First-principles data

## Au3TaSe2Te2 (Cmm2)
r²SCAN results
volume: 29.5 Å³ per atom

## orthorhombic Rb2TaCl3F (Immm)
HSE results
volume: 25.3 Å³ per atom

## monoclinic InAu2Bi (Pm), pressurized to 8 GPa
HSE results
remark: doubtful: it relaxed to a cell whose proportions differ from the given one's by over 8%
volume: 21.1 Å³ per atom

## hexagonal NaYO2 (sodium yttrium oxide) (P63/mmc), uniaxial strain ε = -2% along [11-20]
HSE results
volume: 13.9 Å³ per atom
lab value: unstrained NaYO2 (C2/c): volume = 13.62 Å³/atom (diffraction)